GGA-PBE predicts that Mo2AsP (Pmn21) has a lattice parameter along the a axis of 3.310 angstrom, a b of 5.899 angstrom, a length of lattice vector c of 6.364 angstrom, a mass density of 7.959 g/cm^3, an avg. NN distance rNN of 2.488 angstrom and a min. internuclear distance of 2.451 angstrom. GGA-PBEsol predicts that C substituting for P (C_P) in Al2NP (P3m1) (1 in 9) has a lattice parameter along the a axis of 3.409 angstrom, a length of lattice vector c of 5.730 angstrom, an avg. dopant–NN distance (4 neighbors) of 1.944 angstrom and a lattice volume change on a per-atom basis of -3.523 %. GGA-PBE predicts that bcc Fe (Im-3m) has a lattice parameter along the a axis of 2.843 angstrom, a mass density of 8.075 g/cm^3, an avg. NN distance rNN of 2.462 angstrom and a min. internuclear distance of 2.462 angstrom. When it is measured, a = 2.932 Å (bcc, high-temperature, above 1394 C) and the density is 7.8 g/cm³ (99.98% pure). GGA-PBE predicts that O substituting for N (O_N) (site 5 of 5) in YSc3InN5 (R3m) (1 in 20) has a lattice parameter along the a axis of 3.281 angstrom, a length of lattice vector c of 39.92 angstrom, an avg. dopant–NN distance (6 neighbors) of 2.334 angstrom and a lattice volume change on a per-atom basis of -0.239 %. PBE+D3(BJ) gives LaOBiS2 (P4/nmm) a lattice parameter along the a axis of 4.019 angstrom, a length of lattice vector c of 13.90 angstrom, a mass density of 6.330 g/cm^3, an avg. NN distance rNN of 2.519 angstrom and a mean layer spacing of 13.90 angstrom. Experimentally, it has a = 4.065, c = 13.861 Å (tetragonal layered, CeOBiS2 type, 300 K, synchrotron powder XRD). PBE+D3(BJ) predicts that V substituting for Nb in HfNbS4 (P2/m) (1 in 4) has a lattice parameter along the a axis of 5.707 angstrom, a b of 3.450 angstrom, a length of lattice vector c of 6.006 angstrom, an avg. dopant–NN distance (6 neighbors) of 2.439 angstrom and a lattice volume change on a per-atom basis of -0.240 %. PBE+D3(BJ) gives P substituting for Se (P_Se) in beta-InSe (1 in 16) a lattice parameter along the a axis of 4.048 angstrom, a length of lattice vector c of 16.56 angstrom, an avg. dopant–NN distance (3 neighbors) of 2.518 angstrom and a lattice volume change on a per-atom basis of -1.017 %. GGA-PBEsol gives Hf3Zr2N5 (R-3m) a lattice parameter along the a axis of 3.194 angstrom and a length of lattice vector c of 39.26 angstrom. GGA-PBEsol gives Zn substituting for In (Zn_In) (site 3 of 4) in In4GaAl2P7 (R3m) (25% Zn) a lattice parameter along the a axis of 3.981 angstrom, a length of lattice vector c of 68.13 angstrom, an avg. dopant–NN distance (4 neighbors) of 2.380 angstrom and a lattice volume change on a per-atom basis of -3.789 %. GGA-PBE gives Te substituting for Sb (next to 4 In) in InGaSb2 (R3m) (6.25% Te) a lattice parameter along the a axis of 4.557 angstrom, a length of lattice vector c of 44.88 angstrom, an avg. dopant–NN distance (4 neighbors) of 2.957 angstrom and a lattice volume change on a per-atom basis of 1.101 %. PBE+D3(BJ) gives WMo3Se6Te2 (P3m1) a lattice parameter along the a axis of 3.331 angstrom and a length of lattice vector c of 26.00 angstrom. GGA-PBE predicts that Sc substituting for Zr (Sc_Zr) in ZrTiSi4 (Amm2) (11.1% Sc) has a lattice parameter along the a axis of 3.625 angstrom, a b of 3.624 angstrom, a length of lattice vector c of 14.24 angstrom, an avg. dopant–NN distance (10 neighbors) of 2.796 angstrom and a lattice volume change on a per-atom basis of -0.037 %. r²SCAN predicts that ZrSn3S8 (R-3m) has a lattice parameter along the a axis of 7.385 angstrom and a length of lattice vector c of 18.15 angstrom. GGA-PBE predicts that B substituting for Si (B_Si) in sinoite (Si2N2O) (1 in 12) has a lattice parameter along the a axis of 8.894 angstrom, a b of 5.491 angstrom, a length of lattice vector c of 4.861 angstrom, an avg. dopant–NN distance (4 neighbors) of 1.563 angstrom and a lattice volume change on a per-atom basis of -2.518 %. r²SCAN predicts that NbWC (P4/nmm) has a lattice parameter along the a axis of 3.210 angstrom and a length of lattice vector c of 7.640 angstrom. GGA-PBEsol predicts that Ge7Si (C2/m) has a lattice parameter along the a axis of 11.28 angstrom, a b of 7.995 angstrom and a length of lattice vector c of 8.004 angstrom.